Computed values

Experiment gives BAs (zinc blende, F-43m) at ambient pressure a smallest direct gap of 4.12 eV (300 K, spectroscopic ellipsometry). According to HSE, wurtzite BAs (space group P63mc) (at 12 GPa) has a calculated smallest direct gap of 3.423 eV.

According to r²SCAN, MgPb2SnSe4 (space group C2/m, no. 12) (external pressure of 3 GPa) has a lowest optical phonon at the zone centre (negative if imaginary) of 50.67 cm⁻¹.

At the HISS level, Cd3Hg2SeTe4 (space group R3m) (-2.4% biaxial strain in the (10-10) plane) shows a calculated band gap of 0.93 eV.

According to r²SCAN, CaAu2InS4 (space group I-42m) has a density of 6.436 g/cm³, a mean distance to the nearest neighbour of 2.548 Å, a lattice constant a of 6.936 Å, a lattice constant c of 7.263 Å and a mean distance from the Au site to its 4 nearest neighbours of 2.515 Å.

When MnRh2Sn (Fm-3m) is measured, the saturation moment per atom is 0.775 μB (Heusler, 5 K). According to HSE12, Heusler MnRh2Sn has a net moment of 1.28 μB per atom.

According to MS2, MgCdBe4Te6 (space group P3m1) has a calculated band gap of 1.63 eV.

According to HSE, NiZnAl (space group P42/mmc, no. 131) (in the unit cell of NiZnGa) has a calculated band gap of 0.00 eV.

At the HSE level, Cd5Zn (space group P-6m2, no. 187) (remark: without LO-TO splitting) shows a top optical phonon of 140 cm⁻¹.

At the PET-OMAD-S (machine-learned potential) level, Pd3Si2 (space group P-3m1) shows an elastic constant C44 of 17.54 GPa, a Poisson's ratio (Hill average) of 0.422, a longitudinal speed of sound in a polycrystal of 4.741 km/s, a transverse speed of sound in a polycrystal of 1.742 km/s and an elastic Debye temperature of 240.1 K.

At the r²SCAN level, Nb3Cu2 (space group I4/mmm, no. 139) shows a lowest optical phonon at the zone centre (negative if imaginary) of 102.8 cm⁻¹.

According to MS1, RbPBr6 (space group C2/m, no. 12) (+1.5% (001) biaxial strain) has a volume of 37.9 Å³ per atom.

As measured, Fe3O4 (inverse spinel, Fd-3m) at ambient pressure has a saturation moment per atom of 0.586 μB (low temperature). According to GGA-PBEsol, magnetite (triiron tetraoxide) (space group Fd-3m, no. 227) (external pressure of 5 GPa) (remark: doubtful: the run may have ended in a false, metastable or unconverged electronic or spin state) has a net moment of 0.86 μB per atom.

According to AM05, InAlO3 (space group Pm-3m) has a density of states within about 0.2 eV of the Fermi level of 0.280 states/eV per atom.

At the GGA-PBEsol level, Sn3Ge5 (space group R3m) shows a volume of 27.3 Å³ per atom.

According to GGA-PBEsol, GaAlSSe2 (space group Cc, no. 9) has a transverse speed of sound in a polycrystal of 2.316 km/s and an elastic Debye temperature of 266.4 K.

At the HSE level, Ti3Ir (space group Immm, no. 71) shows a density of states within about 0.2 eV of the Fermi level of 0.750 states/eV per atom and a mean Fermi velocity of 3.533 10⁵ m/s.

Measurements on unstrained PdTe2 (P-3m1) find a volume of 23.90 Å³/atom (113 K, diffraction). At the HSE level, merenskyite (palladium ditelluride) (ε_[11-20] = +1%, uniaxial) shows a volume of 24.5 Å³ per atom.

According to r²SCAN, Zr4C5 (space group I4/m, no. 87) has a density of 5.424 g/cm³, a mean distance to the nearest neighbour of 2.243 Å, a lattice constant a of 7.530 Å, a lattice constant c of 4.589 Å and a mean distance from the Zr site to its 6 nearest neighbours of 2.326 Å.

According to GGA-PBEsol, RbK3Na4S4 (space group I4mm, no. 107) has a volume of 25.8 Å³ per atom.

At the HSE level, Cd3PbSe4 (space group Pmmm, no. 47) (in the unit cell of Ca3PbSe4) shows a calculated band gap of 0.00 eV.

At the HSE level, sodium cadmium orthophosphate (space group I-4, no. 82) (+1.5% (100) biaxial strain) shows a calculated smallest direct gap of 5.376 eV.

At the GAM level, NbCo2B2 (space group I4/mmm) shows a density of states within about 0.2 eV of the Fermi level of 0.704 states/eV per atom.

According to HSE, HfTiSi2C4 (space group P3m1, no. 156) has a lowest optical phonon at the zone centre (negative if imaginary) of 43.86 cm⁻¹.

According to HSE, InGaB2N4 (space group I-42m) (at 4.5 GPa) has a calculated smallest direct gap of 3.399 eV.